| crystal | space group | case | functional | remark | result | expt. |
|---|---|---|---|---|---|---|
| Hf₂LaKO₆ | #38 | - | DFT-PBEsol | - | calculated minimum direct band gap 3.751 eV | - |
| full-Heusler SnMnNi₂ | - | under biaxial strain of -2.25% in the (111) plane | DFT-PBE | - | total magnetic moment per atom 1.01 μB/atom | unstrained SnMnNi2 (Fm-3m): saturation moment per atom = 1.012 μB (saturation magnetisation) |
| ordered Sc₀.₅Al₀.₅N | #166 | under biaxial strain of +1.2% in the (101̄0) plane | DFT-PBE | - | perpendicular strain ε_⊥ along the (101̄0) normal -0.603 % | - |
| MgZn3O4 | Cc | -3% biaxial strain in the (001) plane | rigid-ion Morse (force field) | - | E_strained − E_unstrained 8.994 meV/atom; average in-plane stress (σ_xx + σ_yy)/2 (tensile > 0) -3.943 GPa | - |
| quartz (SiO₂) | #152 | under biaxial strain of +2.25% in the (0001) plane | non-SCC DFTB (tight binding) | without LO-TO splitting | maximum zone-center phonon frequency (no LO-TO splitting) 1189 cm-1 | unstrained SiO2 (P3221): highest zone-centre phonon = 1157 cm⁻¹ (1.5 K, infrared reflectivity fit) |
| Ti₃WC₄ | #166 | under biaxial strain of +2% in the (0001) plane | DFT-PBEsol | - | unit-cell edge length a 3.100 angstrom; unit-cell edge length c 29.55 angstrom; mass density 7.604 g/cm^3; average nearest-neighbor distance ⟨d_NN⟩ 2.168 angstrom; shortest center-to-vertex distance in the C coordination polyhedron 2.163 angstrom; maximum distance from C to its first-shell neighbors 2.182 angstrom | - |
| Sn₃Mg₅Rb₂ | #139 | - | PET-OMAD-S (machine-learned potential) | - | G_VRH 11.47 GPa; Hill Young's modulus E_H 29.11 GPa; elastic stiffness c11 47.70 GPa; elastic stiffness c12 -0.98 GPa; elastic stiffness c13 17.37 GPa; elastic stiffness c33 26.53 GPa | - |
| CrPS₄ | - | two-dimensional structure | DFT-PBEsol | - | unit-cell edge length a 7.161 angstrom; unit-cell parameter b 10.77 angstrom; average nearest-neighbor distance ⟨d_NN⟩ 2.102 angstrom; separation of the outermost nuclei along the surface normal 3.626 angstrom | - |
| Ni₄TaTi | #216 | - | rSCAN | - | density of states N(E) averaged over approximately E_F ± 0.2 eV 1.099 states/eV per atom; spin polarisation near the Fermi level 42.16 %; maximum site-projected spin moment 0.610 Bohr magnetons | - |
| PdBaO₂ | #123 | - | SevenNet-l3i5 (machine-learned potential) | - | G_VRH 46.08 GPa; Hill Young's modulus E_H 118.8 GPa; maximum phonon frequency at Γ (simulation cell) 510.3 cm-1; Poisson's ratio (Voigt–Reuss–Hill average) 0.289; longitudinal sound velocity v_l (polycrystalline) 4.760 km s⁻¹; polycrystalline shear wave velocity 2.591 km s⁻¹ | - |
| ordered GaSe₀.₅S₀.₅ | #156 | - | MACE-MPA-0+D3(BJ) (machine-learned potential) | - | bulk modulus 36 GPa | - |
| ordered InSe₀.₅S₀.₅ | - | two-dimensional structure, isotropic in-plane strain of +1% | PBE+D4 | - | electron band mass 0.21 mₑ | - |
| ordered W₀.₅Mo₀.₅S₁.₇₅Se₀.₂₅ | #156 | under biaxial strain of -1.5% in the (0001) plane | PBE+D3(BJ) | - | unit-cell edge length a 3.118 angstrom; unit-cell edge length c 24.50 angstrom; mass density 6.947 g/cm^3; average nearest-neighbor distance ⟨d_NN⟩ 2.405 angstrom; shortest center-to-vertex distance in the S coordination polyhedron 2.384 angstrom; maximum distance from S to its first-shell neighbors 2.401 angstrom | - |
| HgMg3S2Se2 | P3m1 | -1% biaxial strain in the (11-20) plane | HSE06@PBE | - | calculated minimum direct band gap 2.086 eV | - |
| CdInGaSe4 | I-4 | -4.5% biaxial strain in the (110) plane, other dimensions held | HSE06@PBE | - | calculated band gap 1.85 eV | - |
| WTe₂ | - | two-dimensional structure | DFT-PBE | - | work function 4.28 eV | - |
| SnO | Pmn21 | - | PBEsol+D3(BJ) | doubtful: it relaxed to a cell whose proportions differ from the given one's by over 8%; without LO-TO splitting | maximum zone-center phonon frequency (no LO-TO splitting) 459 cm-1 | - |
| LuYSc2O6 | P4/mmm | - | DFT-PBE | - | electron band mass 0.54 mₑ | - |
| WTiS4 | Imma | at 20 GPa | DFT-r2SCAN | - | atomic volume 15.4 Å^3/atom | - |
| InPNi₂O₆ | #146 | - | CHGNet 0.3.0 (machine-learned potential) | - | bulk modulus 177 GPa | - |
| CsCl-type GaIr | #221 | at the lattice parameters of IrAl | DFT-r2SCAN | doubtful: differences from other cells or methods may come from unequal k-meshes, smearings or other settings | G_VRH 72.21 GPa; Hill Young's modulus E_H 200.1 GPa; elastic stiffness c11 378.8 GPa; elastic stiffness c12 247.1 GPa; elastic stiffness c44 76.78 GPa; Poisson's ratio (Voigt–Reuss–Hill average) 0.385 | - |
| ordered Mg₀.₅Zn₀.₅Sc₂Se₄ | #216 | under biaxial strain of -1% in the (001) plane | MACE-MPA-0 (machine-learned potential) | - | E_strained − E_unstrained 1.041 meV/atom; average in-plane stress (σ_xx + σ_yy)/2 (tensile > 0) -0.672 GPa | - |
| PdSi | #221 | - | DFT-r2SCAN | - | density of states N(E) averaged over approximately E_F ± 0.2 eV 0.310 states/eV per atom; Fermi velocity averaged over the Fermi surface 9.599 10⁵ m/s; G_VRH 25.25 GPa; Hill Young's modulus E_H 72.09 GPa; total energy with respect to the P213 structure 124.3 meV/atom; Poisson's ratio (Voigt–Reuss–Hill average) 0.428 | - |
| ScIn2GaO6 | R3 | - | AM05 | - | electron band mass 0.27 mₑ | - |
| AlCuAg₂ | #156 | +1.6% strain along [112̄0], no Poisson relaxation | PET-MAD-S 1.6 (machine-learned potential) | - | E_strained − E_unstrained 1.830 meV/atom; σ_uniaxial (tensile > 0) 2.249 GPa | - |
| Ta₂CSi | #166 | - | DFT-PBEsol | - | density of states N(E) averaged over approximately E_F ± 0.2 eV 0.660 states/eV per atom; Fermi velocity averaged over the Fermi surface 5.114 10⁵ m/s | - |
| BaPbTi2O6 | Cm | - | DFT-r2SCAN | - | Pb-site bond length averaged over the 12 nearest neighbours 2.834 angstrom | - |
| trirutile Ta₂MgO₆ | - | uniaxial [001] strain of -0.8% | DFT-PBEsol | doubtful | m_h* (harmonic average over directions) 1.994 mₑ | - |
| ordered WZrS₂.₅Se₁.₅ | #156 | - | PBE+D3(BJ) | - | density of states N(E) averaged over approximately E_F ± 0.4 eV 0.256 states/eV per atom | - |
| ordered Sn₀.₂₅Si₀.₇₅ | #160 | +1.5% strain along [112̄0], no Poisson relaxation | DFT-HSE06 | - | calculated minimum direct band gap 0.818 eV | - |
| TlMo₃N | #221 | - | DFT-PBEsol | - | density of states N(E) averaged over approximately E_F ± 0.2 eV 0.619 states/eV per atom | - |
| In₃SbTe₆ | - | two-dimensional structure | DFT-PBEsol | doubtful | ionization potential (IP) 5.22 eV | - |